How well do first-principles methods describe Sr2SnSe3F2 (Pnma)?

Volume
- expt.: 22.67 Å³/atom (diffraction)
- calculated, DFT (r2SCAN): 22.99 Å³/atom